SrClBr (space group R-3m, No. 166), -0.5% biaxial strain in the (11-20) plane
functional: r²SCAN
lowest optical phonon frequency at Γ (imaginary shown as negative): 60.57 cm-1
relative permittivity εr (electronic contribution, averaged over directions): 2.938
mean long-wavelength refractive index: 1.714

Ca-Ag-Sn compound CaAg₂Sn₃ (space group P6/mmm, No. 191), on the lattice of BaAg2Sn3
functional: GGA-PBEsol
lowest optical phonon frequency at Γ (imaginary shown as negative): -27.35 cm-1

monoclinic tungsten trioxide (space group P2₁/c, No. 14), at 5 GPa
functional: HSE06
lowest optical phonon frequency at Γ (imaginary shown as negative): 49.62 cm-1

tin titanium oxide SnTiO₃ (space group P2₁/m, No. 11), +2.4% biaxial strain in the (010) plane, other dimensions held
functional: r2SCAN+rVV10
lowest optical phonon frequency at Γ (imaginary shown as negative): 57.81 cm-1

vanadium ditelluride (space group P-3m1, No. 164), +3.6% shear strain between [1-100] and [0001]
functional: rVV10
lowest optical phonon frequency at Γ (imaginary shown as negative): 96.44 cm-1

Cu₂AgSbTe₄ (space group I-42m, No. 121), at 4 GPa
functional: PET-OMat-S (machine-learned potential)
lowest optical phonon frequency at Γ (imaginary shown as negative): 26.13 cm-1

FeAs2 (space group I4/mcm)
functional: HSE06
lowest optical phonon frequency at Γ (imaginary shown as negative): 106.9 cm-1

copper(I) tetracyanoborate (space group P-43m, No. 215), +1.2% biaxial strain in the (111) plane
functional: r2SCAN+D3(BJ)
lowest optical phonon frequency at Γ (imaginary shown as negative): 80.21 cm-1
relative permittivity εr (electronic contribution, averaged over directions): 3.129
mean long-wavelength refractive index: 1.769
optical anisotropy Δn (ne − no): -0.018

KN3 (space group R-3m)
functional: GGA-PBEsol
lowest optical phonon frequency at Γ (imaginary shown as negative): 125.5 cm-1
relative permittivity εr (electronic contribution, averaged over directions): 2.227
mean long-wavelength refractive index: 1.492
optical anisotropy Δn (ne − no): 0.382
lab value: KN3 (I4/mcm): electronic permittivity = 2.3, size of the birefringence = 0.14 (at 589 nm, approximate value)

wurtzite zinc telluride, +3.38% shear strain between [1-100] and [11-20]
functional: GGA-PBEsol
lowest optical phonon frequency at Γ (imaginary shown as negative): 39.77 cm-1
average κL at 300 K: 16.22 W/(m·K)
lattice thermal conductivity perpendicular to the c axis at 300 K: 16.45 W/(m·K)
κL,c(300 K): 15.76 W/(m·K)
direction-averaged lattice contribution to the thermal conductivity at 300 K with every element isotopically pure: 16.80 W/(m·K)
lab value: unstrained ZnTe (F-43m): thermal conductivity = 0.18 W/(cm K) (300 K, lattice part), thermal conductivity = 18 W/(m K) (300 K)

V2CuS4 (space group Imm2), at 5 GPa
functional: r²SCAN
lowest optical phonon frequency at Γ (imaginary shown as negative): -56.44 cm-1

L12 PdCu3 (space group Pm-3m), at 3 GPa
functional: r²SCAN
lowest optical phonon frequency at Γ (imaginary shown as negative): 152.8 cm-1

Mg-Rh-In compound Mg₂Rh₃In (space group Cmmm, No. 65)
functional: LDA
lowest optical phonon frequency at Γ (imaginary shown as negative): 78.17 cm-1

Sc₃Se₂S (space group Immm, No. 71)
functional: SevenNet-0 (machine-learned potential)
lowest optical phonon frequency at Γ (imaginary shown as negative): 76.87 cm-1

chromium nitride Cr₃N (space group P6₃22, No. 182), -4.5% biaxial strain in the (0001) plane
functional: r²SCAN
lowest optical phonon frequency at Γ (imaginary shown as negative): 138.2 cm-1

platinum selenide Pt₃Se₈ (space group R-3, No. 148)
functional: HSE06
lowest optical phonon frequency at Γ (imaginary shown as negative): 41.90 cm-1

antiperovskite Mn3HgN (space group Pm-3m)
functional: HSE06
remark: not the ground state
lowest optical phonon frequency at Γ (imaginary shown as negative): 114.5 cm-1

cesium rubidium lithium iodide CsRbLi₃I₅ (space group Cm, No. 8)
functional: GGA-PBEsol
lowest optical phonon frequency at Γ (imaginary shown as negative): 29.53 cm-1

HgSc2Se2Te2 (space group C2)
functional: HSE06
lowest optical phonon frequency at Γ (imaginary shown as negative): 25.95 cm-1

La-Zr compound LaZr₃ (space group P-6m2, No. 187)
functional: GGA-PBEsol
lowest optical phonon frequency at Γ (imaginary shown as negative): 38.66 cm-1

Ga₅P₂AsSb₂ (space group I-4m2, No. 119)
functional: GAM
lowest optical phonon frequency at Γ (imaginary shown as negative): 49.34 cm-1

Ta-Pt compound TaPt₂ (space group Immm, No. 71)
functional: PET-OMAD-S (machine-learned potential)
lowest optical phonon frequency at Γ (imaginary shown as negative): 105.3 cm-1

Cd₆TeS₅ (space group Cm, No. 8)
functional: rVV10
lowest optical phonon frequency at Γ (imaginary shown as negative): 17.02 cm-1

ordered CdS₀.₅Se₀.₅ (space group I4₁/amd, No. 141), +1.5% biaxial strain in the (001) plane
functional: GGA-PBEsol
lowest optical phonon frequency at Γ (imaginary shown as negative): 41.11 cm-1